Computed values

ilmenite-type MgGeO3 [R-3], -0.75% uniaxial deformation along [11-20]
functional: PET-MAD-S 1.6 (machine-learned potential)
strain energy: 0.532 meV/atom
uniaxial stress σ (positive in tension): -2.315 GPa

tin oxide SnO2 [P3121]
functional: DFT-PBEsol
formation energy per atom: -1.38 eV per atom
experiment: SnO2 (rutile, P42/mnm): formation enthalpy -138.8 kcal/mol

ruthenium iridium silicide RuIrSi4 [P4/mmm]
functional: AM05
density of states N(E) averaged over approximately E_F ± 0.2 eV: 0.592 states/eV per atom

scandium indium nitride Sc2InN3 [Immm], -2.4% uniaxial deformation along [100]
functional: DFT-HSE06
theoretical band gap: 2.17 eV

bismuth scandium aluminum oxide BiScAl2O6 [R3]
functional: DFT-PBE
direction-averaged hole mass m_h (harmonic mean): 1.497 m0

vanadium tungsten nitride V2W3N5 [P-6m2], +2.4% uniaxial deformation along [0001]
functional: vdW-DF-cx
density of states N(E) averaged over approximately E_F ± 0.2 eV: 0.362 states/eV per atom

CoPt2NiAl4 [I4mm], +2% biaxial strain in the (001) plane
functional: DFT (LDA)
density of states N(E) averaged over approximately E_F ± 0.2 eV: 0.561 states/eV per atom
spin polarization near the Fermi level: -1.24 %
max. atomic spin moment m_s: 0.237 μB

magnesium titanium oxide MgTiO3 [Pm-3m]
functional: DFT-PBE
softest optical mode frequency at q = 0 (negative if unstable): -249.8 1/cm
average ε_∞: 6.417
directionally averaged long-wavelength refractive index: 2.533
double refraction (n_e − n_o): 0.000
experiment: MgTiO3 (geikielite (hexagonal), R-3): refractive index 2.19 (mean index)

Mo6Cu7 intermetallic [R-3m], (0001) biaxial strain, ε = +2%
functional: MACE-MPA-0 (machine-learned potential)
volume per atom: 13.8 Å³ per atom

Ti4AgCu3 intermetallic [Amm2]
functional: EAM (force field)
remark: doubtful: it relaxed to a cell whose proportions differ from the given one's by over 8%
softest optical mode frequency at q = 0 (negative if unstable): 73.69 1/cm

MgZn3O4 [Pmm2]
functional: BLYP
theoretical band gap: 1.38 eV
experiment: MgZn3O4 (alloy, P63mc): band gap 3.83 eV (film, optical absorption)

marcasite-type FeSe2 [Pnnm]
functional: DFT-PBEsol
remark: doubtful
theoretical lowest direct band-gap energy E_dir: 0.905 eV